r²SCAN+D4 gives KAg2AuO2 (space group Imm2) (remark: doubtful: it includes the strain energy of another functional's geometry) a ΔEf of -0.3 eV/atom.
DFT (PBE) gives CsAuLiCl3 (space group Ama2) (remark: without LO-TO splitting) a highest optical phonon frequency at Γ of 438 cm^-1.
vdW-DF2 predicts that TiPtTe4 (space group P2/m) (at a pressure of 4 GPa) has a D(E) averaged from about 0.2 eV below to about 0.2 eV above EF of 0.531 states/eV per atom, a spin polarisation near the Fermi level of 23.63 % and a largest single-site spin moment (m_max) of 0.200 Bohr magnetons.
DFT (PBEsol) predicts that CoNi3GeSi (space group P3m1) (on the lattice of PdNi3GeSi) has a D(E) averaged from about 0.2 eV below to about 0.2 eV above EF of 0.638 states/eV per atom, a polarization-averaged intraband plasma energy of 4.396 eV, an intraband plasma frequency ωp (E ∥ ab) of 4.995 eV, a ħω_p,c of 2.841 eV, a ρ0λ averaged over transport directions of 11.17 10⁻¹⁶ Ω m² and a ρλ figure of merit for basal-plane transport of 8.940 10⁻¹⁶ Ω m².
DFT (PBEsol) predicts that a sheet of ZnSnBr6 has an electron affinity of 5.0 eV.
SevenNet-l3i5 (machine-learned potential) gives CuIrNiAl (space group R3m) (remark: without LO-TO splitting) a highest optical phonon frequency at Γ of 344 cm^-1.
DFT (PBE) gives Ta2NbVO10 (space group Pm) (+1.5% uniaxial strain along [001], other dimensions held) an average nearest-neighbor distance of 1.849 Å, a shortest Ta–X distance (X in the first shell) of 1.862 Å and a maximum first-shell bond length around tantalum of 2.296 Å.
r2SCAN meta-GGA gives Hf3WO8 (space group Pmmm) (remark: doubtful: it includes the strain energy of another functional's geometry) a ΔEf of -3.2 eV/atom.
DFT (PBE) gives WMoO6 (space group P21) (remark: doubtful) a harmonic mean of the directional hole effective masses of 1.762 m_0.
revTPSS predicts that IrO2 (space group P42/mnm) (-1.5% uniaxial deformation along [001]) has a calculated energy gap of 0.0 eV. Measurements on unstrained IrO2 (rutile, P42/mnm) find a band gap of 0 eV (metallic, no gap).
DFT (PBEsol) gives Y3ScO6 (space group P3m1) a harmonic mean of the directional hole effective masses of 0.952 m_0.
rev-vdW-DF2 gives MoCrTe4 (space group P-6m2) (+1.5% shear, axes [11-20] and [1-100]) a total magnetic moment per atom of 0.3 μB/atom.
r2SCAN meta-GGA gives SrGaSiH (space group P3m1) a volume of 19 Å3/atom. Experiment gives SrGaSiH (P3m1) a volume of 19.00 Å³/atom (diffraction).
DFT (PBE) predicts that Ni4GeSi (space group Pmmn) (+0.8% uniaxial deformation along [010]) has a volume of 12 Å3/atom.
revPBE gives Hf4W2BN (space group P-3m1) (remark: doubtful: it includes the strain energy of another functional's geometry) a ΔEf of -0.2 eV/atom.
DFT (PBE) gives CaHfO2Se (space group Amm2) (at a pressure of 10 GPa) a volume of 17 Å3/atom.
DFT (PBEsol) predicts that zinc-blende SnC has a calculated energy gap of 0.8 eV.
CHGNet 0.3.0+D3(BJ) (machine-learned potential) predicts that 4H-SiC (biaxially strained by -1.5% in the (0001) plane) has a volume of 10 Å3/atom. Experimentally, unstrained SiC (R3m) has a volume of 10.35 Å³/atom (diffraction).
DFT (PBEsol) gives alpha-GeTe a volume of 26 Å3/atom. In the lab, GeTe (Fm-3m) shows a volume of 26.81 Å³/atom (diffraction).
DFT (PBE) predicts that HfTaNbZrO8 (space group Cmm2) ([100] axis strained by +3%, remaining dimensions unchanged) (remark: doubtful) has a D(E) averaged from about 0.4 eV below to about 0.4 eV above EF of 0.513 states/eV per atom.
DFT (PBEsol) gives Fe2NiB (space group I-4) (biaxially strained by +1.5% in the (001) plane) a D(E) averaged from about 0.4 eV below to about 0.4 eV above EF of 0.907 states/eV per atom, a spin polarisation near the Fermi level of -25.14 %, a largest single-site spin moment (m_max) of 1.989 Bohr magnetons and a mean in-plane stress σ∥ (positive = tensile) of 6.432 GPa.
DFT (PBE) gives BiMnO3 (space group P4mm) a D(E) averaged from about 0.2 eV below to about 0.2 eV above EF of 0.153 states/eV per atom, a spin polarisation near the Fermi level of 81.85 % and a largest single-site spin moment (m_max) of 3.203 Bohr magnetons. Experiment gives BiMnO3 (monoclinic perovskite, C2) an ordered moment of 3.2 μB (for Mn, 20 K, neutron powder diffraction).
r2SCAN meta-GGA predicts that SnSiO4 (space group Pmma) has a ΔEf of -2.1 eV/atom.
PW91 predicts that Al4SbAs3 (space group P-43m) has a K0 of 62 GPa.